Simulation summary

InGeCrF₆ (space group P3, trigonal), -1.5% uniaxial deformation along [11-20] / rVV10 / volume 16.4 Å³/atom
Pt₂MgSi (space group I4/mmm, tetragonal) / PET-OMat-S (machine-learned potential) / volume 14.9 Å³/atom
WSiC2 (space group Pmc21) / DFT-PBEsol / volume 10.9 Å³/atom
Zn₂CaPCl₃ (space group Pm, monoclinic) / DFT-r2SCAN / volume 24.8 Å³/atom
chalcopyrite SnMgSb₂ / PET-OMAD-S (machine-learned potential) / volume 34.3 Å³/atom
Nb2MoRu4Ag (space group P4/mmm) / MACE-MPA-0 (machine-learned potential) / volume 15.6 Å³/atom
InMo₄GeC₂ (space group P-6m2, hexagonal) / DFT-PBEsol / volume 13.7 Å³/atom
AgPdC₂ (space group R-3m, rhombohedral) / MACE-MPA-0 (machine-learned potential) (remark: doubtful: it relaxed to a cell whose proportions differ from the given one's by over 8%) / volume 13.7 Å³/atom
Au7Cu (space group Fmmm) / EAM (force field) / volume 16.4 Å³/atom
BeK₂Rb₂As₂ (space group R-3m, rhombohedral) / DFT-HSE06 / volume 36.9 Å³/atom
Al₆NiCo₃Ti₂ (space group I4mm, tetragonal), under 6 GPa pressure / HISS / volume 12.2 Å³/atom
Li2NaInCl6 (space group R3), -2.4% biaxial strain in the (10-10) plane / DFT-r2SCAN / volume 21.5 Å³/atom
Al₅W (space group R32, rhombohedral), +3.6% uniaxial deformation along [1-100] / EAM (force field) (remark: doubtful: it relaxed to a cell whose proportions differ from the given one's by over 8%) / volume 17.3 Å³/atom
rhombohedral LaAlO3 (space group R-3c), -1.2% uniaxial strain along [1-100] / DFT-r2SCAN / volume 10.9 Å³/atom; vs measured: unstrained LaAlO3 (R-3c): volume 10.85 Å³/atom (diffraction)
ordered Ba₀.₇₅Ca₀.₂₅Se (space group Cmmm, orthorhombic) / DFT-PBEsol / volume 32.8 Å³/atom
InScTe₃ (space group Cmc2₁, orthorhombic) / r2SCAN+D3(BJ) / volume 33.0 Å³/atom